Crystal & Symmetry & Case & Theory & Average volume per atom [Å3/atom] & experiment \\
\hline
Th(SO$_{4}$)$_{2}$ & I4/m & - & r²SCAN+rVV10 & 15 & - \\
K2Ag(CN)2 & P-1 & - & r2SCAN & 29 & - \\
Rb$_{3}$CoF$_{6}$ & Immm & - & r²SCAN+U & 19 & - \\
PbZrF$_{6}$ & Cmme & - & r²SCAN+rVV10 & 14 & - \\
CdInS$_{2}$Cl & P3m1 & - & rev-vdW-DF2 & 25 & - \\
Rb$_{4}$(O$_{2}$)Br$_{2}$ & I4/mmm & - & r²SCAN+rVV10 & 32 & - \\
CsAlTi$_{2}$O$_{6}$ & C2/c & - & r²SCAN+rVV10 & 14 & - \\
Hf$_{2}$Sn$_{2}$S$_{5}$ & C2/m & - & r²SCAN+rVV10 & 24 & - \\
LiLaSiS4 & I-4 & - & r2SCAN & 22 & - \\
KAg2FeV2O8 & P-3 & - & r²SCAN+U & 14 & - \\
Ba$_{2}$SrSnSe$_{4}$ & R-3m & - & r²SCAN+rVV10 & 32 & - \\
CsVF$_{4}$ & P4/mmm & - & HSE06 & 17 & - \\
CeYb$_{3}$LuO$_{5}$ & R3m & - & r²SCAN+U & 14 & - \\
Rb$_{2}$K$_{2}$BeP$_{2}$ & R-3m & - & HSEsol & 33 & - \\
MoN & R-3m & - & r2SCAN & 10 & MoN (P63mc): volume 10.01 Å³/atom (diffraction) \\
Cs$_{2}$BaF$_{4}$ & Pnma & - & r²SCAN+rVV10 & 26 & - \\
Lu$_{5}$Si$_{6}$O$_{17}$I$_{5}$ & Fmmm & - & r²SCAN+rVV10 & 19 & - \\
Gd$_{4}$Ag$_{15}$In$_{5}$ & Cm & - & r2SCAN & 21 & - \\
PbGeS$_{3}$ & P2$_{1}$/c & - & r²SCAN+rVV10 & 25 & - \\
P$_{4}$S$_{3}$Cl$_{2}$ & P2$_{1}$/m & - & r²SCAN+D4 & 27 & - \\
LaCoGe & P4/nmm & treated as non-magnetic & r2SCAN & 21 & LaCoGe (P4/nmm): volume 20.60 Å³/atom (diffraction) \\
Sr$_{3}$LaMn$_{2}$O$_{8}$ & Amm2 & - & r²SCAN+U & 13 & - \\
Cs$_{6}$RbPdTe$_{2}$ & P-1 & - & PBE & 61 & - \\
MnZnGe & P4/nmm & - & r2SCAN & 16 & - \\